First-principles data

Tm3Cr11C4 (Cmmm)
functional: GGA-PBE
ΔE_f: 0.1 eV atom⁻¹

RbFeZr2O6 (Amm2)
functional: HSE
remark: not the ground state
magnetization M: 0.5 Bohr magnetons per atom

monoclinic Ta₂NbCN₂ (Pm)
functional: GGA-PBEsol
ΔE_f: -1.0 eV atom⁻¹

trigonal Pb₃Ge₅ (P3m1)
functional: SevenNet-l3i5 (machine-learned potential)
remark: doubtful: it relaxed to a cell whose proportions differ from the given one's by over 8%
C44: 4.69 GPa

tetragonal ordered Sn₀.₀₆₂₅Ge₀.₀₆₂₅Si₀.₈₇₅ (P-42m)
functional: MACE-MPA-0 (machine-learned potential)
ΔE_f: 0.0 eV atom⁻¹

tetragonal MgPbO₂ (P4mm)
functional: rev-vdW-DF2
conduction-band effective mass: 0.39 m₀

trigonal Mg₄As₂O₉ (P-3), P-3 configuration, 25% heteroatomic pairs
functional: MACE-MPA-0 (machine-learned potential)
relative energy taking the P-3c1 atomic ordering with 50% unlike-species pairs as zero: 286.8 meV atom⁻¹

trigonal In₂AlN₃ (P3m1)
functional: GGA-PBEsol
C33: 311.6 GPa
C44: 52.75 GPa
ν (Hill average): 0.315
H_V (empirical estimate): 9.682 GPa
aggregate compressional wave velocity V_P: 6.285 km/s
polycrystalline shear wave velocity: 3.268 km/s

orthorhombic tungsten tetraboride (Immm), -0.75% isotropic strain within the (001) plane
functional: GGA-PBEsol
remark: without LO-TO splitting
ω_max(Γ): 871 cm-1

orthorhombic ordered Ga₀.₂₅Al₀.₇₅Sb (Pmm2)
functional: GGA-PBEsol
lattice parameter a: 4.512 Å
b lattice parameter: 5.854 Å
c lattice constant: 8.434 Å
density: 4.754 g/cm^3
average distance from each atom to its closest neighbor: 2.701 Å

cubic germanium monoselenide
functional: DFT-LDA
average volume per atom: 22 Å³ per atom
expt.: GeSe (Pnma): volume 22.91 Å³/atom (diffraction)

monoclinic Na₄RuPtSb₄ (C2/m), ε = +2.25% along [010], all other strain components zero
functional: r²SCAN
average DOS within approximately ±0.2 eV of the Fermi level: 0.345 states/eV per atom

rhombohedral TlBi (R-3m)
functional: PET-MAD-S 1.6 (machine-learned potential)
ΔE_f: 0.0 eV atom⁻¹

trigonal CdZn₃S₂Se₂ (P3m1), constrained to the MgZn₃S₂Se₂ lattice
functional: r²SCAN
minimum optical phonon frequency ω_min at the Γ point (imaginary modes negative): 32.56 cm-1

hexagonal Rb₃V₂F₉ (P6₃/mmc)
functional: PBE+U
average volume per atom: 18 Å³ per atom

trigonal Ge₇C (P3m1)
functional: GGA-PBEsol
average volume per atom: 20 Å³ per atom

gallium(II) sulfide, atomically thin sheet, ε_biax = +2.4% in plane
functional: PET-OMat-S (machine-learned potential)
total energy per atom referenced to zero strain: 9.469 meV atom⁻¹
mean in-plane 2D stress (positive = tensile): 2.082 N/m

rutile-type silicon dioxide
functional: AM05
conduction-band effective mass: 0.47 m₀
expt.: SiO2 (amorphous): electron mass 0.5 m_e (film, tunnelling effective mass, thermally grown thin oxide, Fowler-Nordheim tunnelling)

NbCo2Ni (Pmm2)
functional: GGA-PBE
ΔE_f: -0.1 eV atom⁻¹

rhombohedral Sr₅Al₉ (R-3m), +2% isotropic strain within the (0001) plane
functional: GGA-PBE
lattice parameter a: 5.983 Å
c lattice constant: 35.44 Å
density: 3.087 g/cm^3
average distance from each atom to its closest neighbor: 2.982 Å
shortest Al–neighbor distance in the first coordination shell: 2.717 Å
longest Al–neighbour distance in the first coordination sphere: 3.487 Å
expt.: unstrained Sr5Al9 (R-3m): a = 5.881, c = 35.71 Å (diffraction)

trigonal HfSSe (P-3m1), P-3m1 configuration, 25% heteroatomic pairs
functional: MACE-MPA-0+D3(BJ) (machine-learned potential)
average volume per atom: 23 Å³ per atom

KLaHfBiO6 (F-43m)
functional: MACE-MPA-0 (machine-learned potential)
ΔE_f: -2.5 eV atom⁻¹

tetragonal Zr₂HgN₂ (P4mm)
functional: GGA-PBEsol
average DOS within approximately ±0.2 eV of the Fermi level: 0.343 states/eV per atom

trigonal ZnGe₂ZrO₅ (P3m1)
functional: DFT-LDA
theoretical smallest direct gap: 0.412 eV

tetragonal CaBi₂Pb (P4/mmm), -0.5% [100] uniaxial strain
functional: GGA-PBEsol
average volume per atom: 30 Å³ per atom

YP2 (P6/mmm)
functional: r²SCAN
density: 4.476 g/cm^3
average distance from each atom to its closest neighbor: 2.611 Å
lattice parameter a: 4.149 Å
c lattice constant: 3.755 Å
avg. NN distance at the P site (3 neighbors): 2.395 Å

orthorhombic ordered Ge₀.₅Si₀.₅O₂ (Cmmm), +2% isotropic strain within the (100) plane
functional: GGA-PBEsol
total energy per atom referenced to zero strain: 13.40 meV atom⁻¹
average in-plane stress (tensile positive): 12.46 GPa

tetragonal ScSnSe₂I (I-4m2)
functional: PET-OMAD-S (machine-learned potential)
minimum optical phonon frequency ω_min at the Γ point (imaginary modes negative): 23.44 cm-1

trigonal ordered Sn₁.₅Ge₀.₅C (P3m1)
functional: rev-vdW-DF2
average DOS within approximately ±0.4 eV of the Fermi level: 0.200 states/eV per atom

tetragonal ordered In₀.₂₅Ga₀.₇₅Sb (P-4m2)
functional: GGA-PBEsol
incompressibility: 49 GPa

delta′-dititanium nitride, -1.6% isotropic strain within the (001) plane
functional: DFT-LDA
average DOS within approximately ±0.2 eV of the Fermi level: 0.392 states/eV per atom

monoclinic ordered Rb₀.₄K₀.₆Cl (C2/m), +1% isotropic strain within the (001) plane
functional: PBE0@PBE
theoretical bandgap: 7.2 eV